Computed values

VFeCoPd (space group Pmmm)
functional: PET-OMat-S (machine-learned potential)
shear modulus (VRH average): 99.22 GPa
modulus of elasticity (Hill average): 246.7 GPa
ν$_H$: 0.243
polycrystalline P-wave velocity: 5.706 km/s
S-wave velocity of the polycrystalline material: 3.323 km/s
elastic Debye temperature θ$_D$: 472.0 K

Mn$_3$Cr$_5$Fe$_3$Si$_5$ (space group R3m), biaxial ε$_∥$ = -3%, (0001) plane
functional: r²SCAN
remark: doubtful
magnetic moment per atom: 0.06 μB/atom

Rb2ZnSnTe4 (space group I-42m)
functional: HSE06
calculated E$_g$: 1.58 eV

Mn$_5$B$_2$ (space group C2/c)
functional: HSE06
magnetic moment per atom: 2.44 μB/atom

La$_4$Fe$_4$AlGa (space group C2)
functional: HSE06
calculated E$_g$: 0.00 eV

L12 PdCu3 (space group Pm-3m), +2% uniaxial strain along [001]
functional: N12-SX
calculated E$_g$: 0.00 eV
expt.: unstrained PdCu3 (Fm-3m): band gap 0 eV (a metal, no gap)

PdNiSn2 (space group P21/m), at 6 GPa
functional: HSE06
calculated E$_g$: 0.00 eV

Fe2AlB2 (space group Cmmm), +1.2% uniaxial strain along [100]
functional: r²SCAN
density of electronic states g(E) within roughly 0.2 eV on either side of the Fermi level: 0.146 states/eV per atom
spin polarization near the Fermi level: 60.10 %
max. atomic spin moment m$_s$: 1.605 μ_B
E$_{strain}$: 1.609 meV/atom
applied uniaxial stress (σ > 0 for tension): 4.781 GPa
expt.: unstrained Fe2AlB2 (orthorhombic Fe2AlB2 type, Cmmm): ordered moment 1 μB (powder, for Fe, magnetometry)

Sc$_5$Ge$_3$ (space group P6$_3$/mcm), biaxial ε$_∥$ = -3%, (0001) plane
functional: PET-OMAD-S (machine-learned potential)
mean atomic volume: 18.7 A^3/atom

Cr$_2$OTeCl$_2$ (space group Pmmn), at 1 gigapascals
functional: rVV10
mean atomic volume: 19.9 A^3/atom

YNiIn (space group C2/m)
functional: r2SCAN+rVV10
calculated E$_g$: 0.00 eV

beta-acetonitrile (C$_2$H$_3$N) (space group Cmc2$_1$), at 6 gigapascals
functional: GLLB-SC
calculated E$_g$: 8.37 eV

BaCaZr$_2$O$_6$ (space group Amm2)
functional: WC
formation energy: -3.45 eV atom⁻¹

WMn$_2$GaB$_4$ (space group Pmmm)
functional: RPA@PBEsol
remark: doubtful: it includes the strain energy of another functional's geometry
formation energy: -0.25 eV atom⁻¹

In$_3$Al$_2$B$_2$N$_7$ (space group I4mm), at 6 gigapascals
functional: r²SCAN
unit cell dimension a: 3.182 Å
length of lattice vector c: 27.46 Å
crystal density: 6.190 g cm⁻³
⟨d$_{NN}$⟩: 1.779 Å
smallest first-neighbour distance of boron: 1.364 Å
longest B bond length in the first coordination shell: 1.558 Å

Y$_2$Pt$_3$PdSn$_2$ (space group P3m1), in the Y$_2$Pt$_3$PdGa$_2$ lattice
functional: r²SCAN
bulk modulus: 192 GPa